When cubic BaTe (100)/rhombohedral Ga$_{7}$Te$_{10}$ (01$\bar{1}$2) is calculated with r²SCAN+rVV10, the interfacial work of separation is 0.487 J m-2, the minimum atom–atom distance between film and substrate is 2.68 Å and the dipole potential step across the interface is -1.38 eV.
When 1L SnSe in contact with Ag (100) is calculated with r²SCAN+rVV10 with HSE06 band edges (remark: this method failed a lab check: a barrier's change between two contacts, against spectra), the n-SBH is 0.580 eV and the p-SBH is 0.965 eV.
We ran r²SCAN+rVV10 on monolayer MoTe2 on Ta(111) and found that its W$_{ad}$ (unrelaxed) is 1.61 J m-2, its height of the monolayer above the substrate surface is 2.30 Å, its WF of the contact is 3.91 eV and its sheet-induced vacuum level shift is 0.379 eV.
When Ni$_{2}$Ti$_{4}$O (space group R3m, No. 160) is calculated with r2SCAN, the cell volume per atom is 12.9 Å³/atom. Experimentally, Ni2Ti4O (Fd-3m) has a volume of 12.98 Å³/atom (diffraction).
When cubic NaI (110)/rhombohedral RbLaO$_{2}$ (10$\bar{1}$4) is calculated with r²SCAN+rVV10, the interfacial work of separation is 0.309 J m-2, the minimum atom–atom distance between film and substrate is 2.25 Å and the dipole potential step across the interface is 0.766 eV.
When the MoTe$_{2}$/MoSe$_{2}$ vdW heterojunction is calculated with r²SCAN+rVV10, the areal binding energy is 17.3 meV/Å^2, the vdW gap width is 3.70 Å and the interlayer dipole step is -0.0872 eV.
We ran HSE06 on Tl7Ca2Cd12Te9F17 (space group P-4m2) and found that its computed bandgap energy is 1.90 eV.
When the In$_{0.0625}$Ga$_{0.9375}$As/In$_{0.1875}$Al$_{0.8125}$P heterojunction grown on GaAs(001) is calculated with HSE06+SOC, the conduction band step from In$_{0.0625}$Ga$_{0.9375}$As to In$_{0.1875}$Al$_{0.8125}$P is -0.0508 eV, the valence band step from In$_{0.1875}$Al$_{0.8125}$P to In$_{0.0625}$Ga$_{0.9375}$As is 0.898 eV, the computed band gap E$_{g}$ of In$_{0.0625}$Ga$_{0.9375}$As is 1.19 eV and the computed band gap E$_{g}$ of In$_{0.1875}$Al$_{0.8125}$P is 2.04 eV.
We ran r2SCAN on the (081) surface of V5B6 (space group Cmmm) and found that its surface energy γ is 3.59 J m-2.
We ran r2SCAN on NaMg2AlS4 (space group I-42m) and found that its enthalpy of formation is -1.52 eV/atom.
When tetragonal MgF$_{2}$ (100)/tetragonal ZrSiO$_{4}$ (110), fit 2 is calculated with r²SCAN+rVV10, the interfacial work of separation is 1.85 J m-2, the minimum atom–atom distance between film and substrate is 2.02 Å and the dipole potential step across the interface is -0.174 eV.
When orthorhombic Ag$_{3}$Sn (001)/hexagonal BN (0001) is calculated with r²SCAN+rVV10 (remark: this method failed a lab check: work of separation), the interfacial work of separation is 0.365 J m-2.